Simulation summary

SiO2 (P6222, no. 180)
functional: DFT-PBEsol
calculated minimum direct band gap: 5.733 eV
experiment: SiO2 (P42/mnm): optical gap 8.75 eV (single crystal, 290 K, optical absorption threshold)

K2PdF6 (Fm-3m, no. 225)
functional: DFT-PBEsol
calculated minimum direct band gap: 2.183 eV

BiSb3SeTe5, sheet, +1% in-plane uniaxial strain perpendicular to the shortest lattice vector
functional: DFT (r2SCAN)
calculated minimum direct band gap: 1.188 eV

H2GaCl5 (P1, no. 1)
functional: GAM
calculated minimum direct band gap: 4.518 eV

CaTiIrAl (F-43m)
functional: DFT-PBEsol
calculated minimum direct band gap: 0.944 eV

CaIn2O4 (I4/mmm, no. 139)
functional: DFT (r2SCAN)
remark: doubtful: two programs disagree under PBEsol
calculated minimum direct band gap: 1.347 eV
experiment: CaIn2O4 (orthorhombic, Pnma): band gap 3.88 eV (powder, diffuse reflectance)

NaLuO2 (I41/amd, no. 141), lattice fixed to that of NaTbO2
functional: DFT-PBEsol
calculated minimum direct band gap: 3.436 eV

RbKHgTe (F-43m, no. 216)
functional: RS-DDH
calculated minimum direct band gap: 2.695 eV

Rb4TlH5 (R-3m, no. 166)
functional: HSEsol
calculated minimum direct band gap: 2.380 eV

Na3VSSe3 (R3m), on the lattice of Ag3VSSe3
functional: BLYP
calculated minimum direct band gap: 1.748 eV

α-Ga2O3 (R-3c)
functional: DFT (r2SCAN)
calculated minimum direct band gap: 3.717 eV
experiment: smallest direct gap 5.3 eV (α (corundum))

C10H10F4N2Zn (P21/c, no. 14)
functional: CAM-B3LYP
calculated minimum direct band gap: 6.679 eV